Calculations on a sheet of CoBiSbTe4 with PBE yield a magnetization M of 0.1 Bohr magnetons per atom.

With PBEsol, we obtain for Mo3Co (Pm-3n) (on the lattice of Mo3Ir) a magnetization M of 0.4 Bohr magnetons per atom.

With HSE06, we obtain for tetragonal BaMnSb2 (I4/mmm) ((001) in-plane biaxial strain of -1%) a magnetization M of 0.0 Bohr magnetons per atom.

Calculations on Be3CoFe8O16 (P-4m2) with r²SCAN yield a magnetization M of 1.3 Bohr magnetons per atom.

Calculations on a 2D sheet of CoPd5Br2 with PBE yield a magnetization M of 0.5 Bohr magnetons per atom.

With PBEsol, we obtain for tetragonal TiCrC2 (P4/mmm) a magnetization M of 0.3 Bohr magnetons per atom.

Calculations on B2 NiMn with PBEsol yield a magnetization M of 2.2 Bohr magnetons per atom.

Calculations on orthorhombic TiCoCu2 (Pmmm) (uniaxial strain ε = +1.5% along [100]) with PBE yield a magnetization M of 0.1 Bohr magnetons per atom.

Calculations on MoReS3Te (P3m1) (at 2 GPa) with LDA yield a magnetization M of 0.0 Bohr magnetons per atom.

With PBE, we obtain for hexagonal Y3Co9Ni4B2 (P6/mmm) a magnetization M of 0.5 Bohr magnetons per atom.

When unstrained Fe0.5Ni0.5 (alloy, Fm-3m) is measured, the saturation moment per atom is 1.69 μB (experimental value quoted from Swartzendruber et al.). With WC, we obtain for L10 NiFe (P4/mmm) (-0.75% uniaxial strain along [001]) a magnetization M of 1.6 Bohr magnetons per atom.

Calculations on cubic ZnCuIn4O8 (F-43m) with r2SCAN+D3(BJ) yield a magnetization M of 0.1 Bohr magnetons per atom.

Calculations on inverse perovskite Sm3InN (uniaxial strain ε = +1.5% along [001]) with PBE yield a magnetization M of 3.4 Bohr magnetons per atom.

Calculations on rhombohedral CdCoS2 (R3m) with r²SCAN yield a magnetization M of 0.7 Bohr magnetons per atom.

With revPBE, we obtain for monoclinic Co2AgPd (P2/m) a magnetization M of 0.9 Bohr magnetons per atom.

Calculations on orthorhombic Co2Ge (Pnma) with SCAN yield a magnetization M of 0.6 Bohr magnetons per atom.

With revPBE, we obtain for Ru2Cu (P4/mmm) (on the lattice of Al2Cu) a magnetization M of 0.4 Bohr magnetons per atom.

With PBE, we obtain for orthorhombic RuCoPdNi (Pmmm) (+3% equibiaxial strain in (001), other strain components zero) a magnetization M of 1.2 Bohr magnetons per atom.

Calculations on orthorhombic FeSO4 (Pnma) with r²SCAN yield a magnetization M of 0.0 Bohr magnetons per atom.

Calculations on tetragonal Ba2TiCrO6 (P4/mmm) with PBE yield a magnetization M of 0.2 Bohr magnetons per atom.

Calculations on monoclinic CrFe3V4O16 (C2) with PBE+U yield a magnetization M of 0.1 Bohr magnetons per atom.

Calculations on a 2D sheet of CrAsS4 with r²SCAN (remark: not the ground state) yield a magnetization M of 0.5 Bohr magnetons per atom.

With r2SCAN+rVV10, we obtain for MnSb2F12 (P-1) a magnetization M of 0.3 Bohr magnetons per atom.

With PBEsol, we obtain for orthorhombic CoPtB (Fmmm) a magnetization M of 0.4 Bohr magnetons per atom.

With PBE, we obtain for monoclinic FeWSn2 (P21) ((010) in-plane biaxial strain of +1.6%) a magnetization M of 0.5 Bohr magnetons per atom.

Calculations on L12 Pt3Ni (Pm-3m) with PBE (remark: not the ground state; doubtful) yield a magnetization M of 0.3 Bohr magnetons per atom.

Calculations on orthorhombic IrRu3 (Cmmm) (at a pressure of 4 GPa) with LDA (VWN) yield a magnetization M of 0.4 Bohr magnetons per atom.

Experimentally, Co (fcc, Fm-3m) at ambient pressure has a saturation moment per atom of 1.7 μB (approximate value). Calculations on cubic Co (Fm-3m) (at a pressure of 20 GPa) with PBE (remark: doubtful) yield a magnetization M of 1.6 Bohr magnetons per atom.

Calculations on rhombohedral Cu2Zn3O5 (R3m) with PBE yield a magnetization M of 0.1 Bohr magnetons per atom.

Calculations on trigonal Ru2IrCo (P3m1) ((0001) in-plane biaxial strain of -1%) with PBE yield a magnetization M of 0.4 Bohr magnetons per atom.

Calculations on orthorhombic AgTlCrO3 (Pnma) with r²SCAN yield a magnetization M of 0.4 Bohr magnetons per atom.

With r²SCAN, we obtain for rhombohedral CoV3O7 (R-3) a magnetization M of 0.0 Bohr magnetons per atom.